| Crystal | Space group | System | Method | Remark | Total magnetic moment per atom [μB/atom] | experiment |
|---|---|---|---|---|---|---|
| O2Pr2Se | #164 | keeping the Pr2O2S lattice | MS-B86bl | doubtful: the cell isn't fully relaxed | 0.8 | - |
| Sr2CuMn3P4 | P-4m2 | - | WC | - | 1.1 | - |
| Fe5Ga | #123 | - | PBEsol | - | 1.7 | - |
| BCo2 | #140 | at 2.5 GPa | HSE12s | doubtful: the cell isn't fully relaxed | 1.3 | BCo2 (I4/mcm) at ambient pressure: saturation moment per atom 0.5222 μB (single crystal, easy-axis spontaneous magnetization from Arrott-Belov plots) |
| Ba3Mn2O6Sr | #5 | - | PBEsol | - | 0.6 | - |
| Co4Fe4N | #139 | [110], [001] shear strain component = +2.4% | r²SCAN | - | 2.0 | - |
| Co7Ir2Ni | #156 | at 10 GPa | r²SCAN-L | - | 1.3 | - |
| Cr2AlN | P63/mmc | - | r²SCAN+rVV10 | - | 1.1 | - |
| L21 AlCo2Mn | - | - | r²SCAN | - | 1.0 | saturation moment per atom 0.99 μB (polycrystal, 5 K, SQUID magnetometry) |
| Ni2PtRu3 | #156 | - | MS-PBEl | - | 0.3 | - |
| Co6GeNi | #187 | (0001)-plane biaxial strain: -1.5% | vdW-DF2 | - | 1.2 | - |
| BiCo3O8 | #166 | at 20 GPa | HSE06 | - | 0.2 | - |
| Co2Pt5Sn | #139 | - | MS-B86bl | - | 0.6 | - |
| hematite (Fe2O3) | - | - | HSE06 | - | 2.0 | saturation moment per atom 0.002 μB (α (hematite), in a saturating field, along perpendicular to [111], weak ferromagnetic moment of canted antiferromagnet) |
| BaScTi2O6 | P4/mmm | - | r²SCAN | - | 0.0 | - |
| Fe3Ta2Zr | #123 | - | LDA (VWN) | - | 0.3 | - |
| FeLuO6Sr2 | #225 | (001)-plane biaxial strain: +2% | WC | not the ground state | 0.3 | - |
| VHfS4 | I-4 | spins ferromagnetic | PBEsol | - | 0.2 | - |
| Al8Fe4La | #139 | antiferromagnetic order between adjacent (110) planes | LDA | - | 0.0 | - |
| MoS2Se2V | #187 | - | rMS-RPBEl | - | 0.2 | - |
| Mn3N2Sc8Sn | #38 | - | r²SCAN | - | 0.6 | - |
| Al6Co4NiRh | #44 | uniaxially strained by -1% along [001] | HSE12s | - | 0.4 | - |
| BaFeLa2S5 | #140 | in the ferromagnetic phase | r²SCAN | - | 0.4 | - |
| Cs5CoSeO2 | P4/mmm | - | DD-r²SCANH | - | 0.2 | - |